{"formula": "Ti2SiGe", "sg": "P-6m2, no. 187", "case": "neutral Si vacancy (V_Si), cell size N_atoms = 36", "xc": "GGA-PBEsol", "density of states within about 0.4 eV of the Fermi level [states/eV per atom]": 0.683}
{"formula": "GeSi2N4", "sg": "Pm, no. 6", "xc": "r²SCAN", "lattice constant a [Å]": 7.741, "lattice constant b [Å]": 2.963, "lattice constant c [Å]": 7.754}
{"formula": "beta-Sn3N4", "case": "(0001) facet, 3.5-Å-thick slab", "observed": "Sn3N4 (Fd-3m): ionisation energy = 5.9 eV (film)", "xc": "HSE", "ionization potential [eV]": 6.83}
{"formula": "eta2-CuAl", "sg": "C2/m, no. 12", "case": "neutral Al vacancy (V_Al) (next to 6 Al and 6 Cu), supercell size: 30 atoms, chemical potential limit: Cu-rich", "xc": "DFT-LDA", "remark": "doubtful: it includes the strain energy of another functional's geometry", "formation energy [eV]": 1.29}
{"formula": "TiO2-II", "sg": "Pbcn, no. 60", "observed": "TiO2 (Pbcn): band gap = 3.18 eV (powder, nanostructure, valence-loss EELS and UV-VIS diffuse reflectance)", "xc": "r²SCAN", "calculated widest gap near the Fermi level [eV]": 3.010, "calculated gap between filled and empty levels [eV]": 3.010}
{"formula": "Au", "sg": "I4/mmm", "case": "neutral Au vacancy, under +1.6% of biaxial strain in the (001) plane, 27-atom cell, from the pure elements", "observed": "Au (fcc, Fm-3m): vacancy formation energy = 0.94 eV (monovacancy, quenching)", "xc": "PET-MAD-S 1.6 (machine-learned potential)", "formation energy [eV]": 0.49}
{"formula": "TiSiC2", "sg": "P3m1, no. 156", "case": "neutral antisite C on the Si sublattice (C_Si) (site 2 of 2), 32-atom simulation cell, with respect to the elemental phases", "xc": "SevenNet-0 (machine-learned potential)", "formation energy [eV]": 4.61}
{"formula": "AlB2-type NbB2", "sg": "P6/mmm, no. 191", "case": "Mo-for-Nb substitution (Mo_Nb), 1 in every 8 substituted", "xc": "AM05", "density of states within about 0.4 eV of the Fermi level [states/eV per atom]": 0.316}
{"formula": "Ti2Hf2CN3", "sg": "Pmm2, no. 25", "case": "neutral Ti vacancy (V_Ti) (next to 2 C and 4 N), cell size N_atoms = 32", "xc": "GGA-PBE", "density of states within about 0.4 eV of the Fermi level [states/eV per atom]": 0.308}
{"formula": "CuNaO2", "sg": "C2/m, no. 12", "case": "(0 1 0) facet, 8.3-Å-thick slab", "xc": "GGA-PBEsol", "ionization potential [eV]": 4.17}
{"formula": "SiC", "sg": "P3m1", "case": "N substituting for C (site 4 of 5), 1 in 20", "xc": "GGA-PBEsol", "substitution energy [eV]": -0.57}
{"formula": "GaIn4Sb5", "sg": "R3m, no. 160", "case": "Te-for-Sb substitution (Te_Sb) (site 1 of 5), 6.67% Te-doped", "xc": "DFT-LDA", "density of states within about 0.4 eV of the Fermi level [states/eV per atom]": 0.120}
{"formula": "wurtzite MgTe", "sg": "P63mc", "case": "(11-20) surface, 6.8 Å film", "xc": "r²SCAN", "ionization potential [eV]": 6.04}
{"formula": "Hg2Cd3STe4", "sg": "Cm, no. 8", "xc": "GGA-PBEsol", "energy of mixing from Hg5STe4 and Cd5STe4 in the Imm2 structure [meV/atom]": 6.608}
{"formula": "B20 CoSi", "sg": "P213", "case": "(001) surface, 6.6 Å film", "xc": "PET-MAD-S 1.6 (machine-learned potential)", "surface energy [J/m2]": 2.09}
{"formula": "VHfSe4", "sg": "P2/m, no. 10", "case": "nanosheet, 2-layer slab", "xc": "GGA-PBE", "magnetic moment [μB/atom]": 0.19}
{"formula": "Mo2SeS3", "case": "nanosheet", "xc": "RPBE", "electron effective mass [m_e]": 0.52}
{"formula": "BiSbSeTe2", "sg": "C2/m, no. 12", "case": "nanosheet, 1-layer slab", "xc": "PBE+D3(BJ)", "ionization potential [eV]": 5.09}
{"formula": "NaK2N9", "sg": "C2/m, no. 12", "xc": "GGA-PBEsol", "longitudinal speed of sound in a polycrystal [km/s]": 3.910, "transverse speed of sound in a polycrystal [km/s]": 1.664, "elastic Debye temperature [K]": 213.5}
{"formula": "RbCsSiBrI5", "sg": "Imm2, no. 44", "case": "(0 1 0) facet, 11.9-Å-thick slab", "xc": "MS2", "electron affinity [eV]": 4.97}
{"formula": "GeSb2Se4", "sg": "R3m, no. 160", "case": "nanosheet, 2-layer slab", "xc": "DFT-LDA", "remark": "doubtful", "work function [eV]": 4.65}
{"formula": "melonite (NiTe2)", "case": "(10-10) facet, 6.6-Å-thick slab", "xc": "GGA-PBEsol", "surface energy [J/m2]": 0.52}
{"formula": "NbTa4HfC6", "sg": "P2/m, no. 10", "case": "B-for-C substitution (B_C) (site 1 of 4), 1 in every 12 substituted", "xc": "GGA-PBEsol", "substitution energy [eV]": 0.04}
{"formula": "WPdSi", "sg": "Pnma", "xc": "GGA-PBE", "volume [Å³/atom]": 14.8}